Simulation summary

compound	symmetry	case	experiment	functional	remark	result
La3Mg3Ni2Ga	P-62m	-	-	GGA-PBEsol	-	bulk modulus K 58 GPa
Ir$_7$Li$_6$Te$_{14}$	P$\bar{3}$m1	-	-	r2SCAN+D4	-	bulk modulus K 60 GPa
In3W2Se7	P-6	(10-12) surface	-	r2SCAN+rVV10	may be polar	specific surface energy 0.8 J m⁻²
Li$_5$Mg$_3$O$_{48}$RbSi$_{16}$V$_4$	P$\bar{1}$	-	-	r²SCAN	-	ΔE$_f$ -2.9 eV atom⁻¹
S$_4$Sb$_3$TaTi	P1	-	-	r2SCAN+D4	-	volume per atom 24 Å3/atom
Sc2Zr3Si3	P63/mcm	(0001) surface	-	r²SCAN	-	vacuum work function 3.0 eV
ZrIrAs	Pnma	-	-	r²SCAN	-	volume per atom 17 Å3/atom
Ca7BeNb8F48	R3m	-	-	r²SCAN	the magnetic order is undecided	magnetization M 0.1 μB/atom
N$_{12}$Re$_4$W$_3$Zr	C2/m	rich: N	-	GGA-PBEsol	-	surface energy of the easiest face's energetically favored termination at the upper limit of the N chemical potential 1.18 J m⁻²; work function of the most stable termination of the lowest-energy surface in the N-rich limit 7.44 eV
LaMgNaO$_6$W	P2$_1$	-	-	r2SCAN+U	-	modulus of elasticity in shear 74 GPa; elastic modulus (E) 187 GPa
InKO$_2$	R$\bar{3}$m	-	-	r2SCANh	-	computed smallest direct gap 3.81 eV; computed E$_g$^SOC 3.68 eV; calculated density 5.38 g/cm3
Hf2Zr2Tl2C3	P-3m1	-	-	r²SCAN	-	magnetization M 0.0 μB/atom
ScAl3F12	R-3c	-	-	r²SCAN	-	volume per atom 12 Å3/atom
Ca$_3$MoO$_6$(11$\bar{2}$0)	R3	-	-	r²SCAN	-	specific surface energy 1.1 J m⁻²
Cu2MgSnS4	I-42m	-	-	r²SCAN	-	clamped-ion permittivity ε$_∞$ computed with the r2SCAN functional 7.70
Cd$_2$Cl$_6$Ru	R$\bar{3}$	-	-	r2SCAN+rVV10	-	ΔE$_f$ -1.2 eV atom⁻¹
Mg3CdO4	Cmmm	-	-	r²SCAN	-	volume per atom 10 Å3/atom
Al$_{13}$Pd$_7$	Pm	-	-	r²SCAN	-	magnetization M 0.0 μB/atom
Sc3N2H3	R-3m	-	-	r²SCAN	-	bulk modulus K 174 GPa
Na$_2$Ni$_7$O$_{14}$	R$\bar{3}$	-	-	r2SCAN+U	-	bulk modulus K 69 GPa
nickel stannate (NiSnO$_3$)	R3c	-	-	r2SCAN+U	-	bulk modulus K 195 GPa
La$_3$O$_7$V	Pnma	-	-	r²SCAN	-	bulk modulus K 101 GPa
B$_{42}$BaMg$_{30}$	P$\bar{6}$2m	-	-	r²SCAN	-	volume per atom 12 Å3/atom
Sr2InSbO6	P21/c	-	band gap 4.2 eV (powder, diffuse reflectance)	HSE	-	computed smallest direct gap 3.61 eV